Calculated properties

According to r²SCAN, Al4BeB2O10 [P-1, No. 2] has a volume of 7.8 Å³ per atom.

At the r²SCAN level, Au17Ag6Ni [Immm, No. 71] shows a magnetic moment of 0.01 μB per atom.

At the r²SCAN level, the Nb4ScGe3(111) surface [I4/mcm, No. 140] shows a work function of 3.97 eV.

According to r²SCAN+rVV10, GeAsS3F [C2/m] has a density of 3.21 g/cm³, an energy above competing phases of 36 meV/atom and a cohesive energy of 3.60 eV/atom.

According to PBEsol ΔSCF, scaled to measurement, Gd3KS4F2 [P-3m1, No. 164] has an estimated energy of Ce³⁺'s lowest 4f-5d absorption of 2.71 eV.

At the r²SCAN+rVV10 level, the VSbI2(0001) surface [P-3m1, No. 164] shows an ionization energy of 4.87 eV.

According to r²SCAN, Hf9Si8N16 [P63/mcm] has a magnetic moment of 0.00 μB per atom.

At the r²SCAN level, ZrO [C2/m, No. 12] shows a mean surface energy of the equilibrium shape of 1.39 J/m², a share of the equilibrium shape on its main form of face of 21 %, a flatness of the equilibrium shape of 1.03, an elongation of the equilibrium shape of 1.02, a sphericity of the equilibrium shape of 0.90 and a formation energy of a 5 nm particle of -2.540 eV per atom.

According to r²SCAN, the GaIr4Fe2Li(001) surface [P4/mmm, No. 123] has a work function of 3.90 eV.

At the r²SCAN level, the CoFe2(01-13) surface [P-3m1, No. 164] shows a work function of 4.92 eV.

According to r²SCAN, Na2CN2 [C2/m, No. 12] has a density of 2.24 g/cm³, an energy above competing phases of -161 meV/atom and a cohesive energy of 4.45 eV/atom.

According to r²SCAN, the Zr6C2N(131) surface [C2/m, No. 12] has a surface energy of 1.71 J/m².

According to r²SCAN, Co5Fe6Si [Imm2, No. 44] has a magnetic moment of 2.07 μB per atom.

At the GGA-PBEsol level, the (120) surface of Al5GeP4 [I-4] shows a work function of 5.10 eV.

At the r²SCAN level, Fe3VB4 [P2_1/m, No. 11] shows a shear modulus of 186 GPa and a Young's modulus of 444 GPa.

According to r²SCAN, TiMn2Sr6Ge3O18 [Cmmm, No. 65] has a bulk modulus of 192 GPa.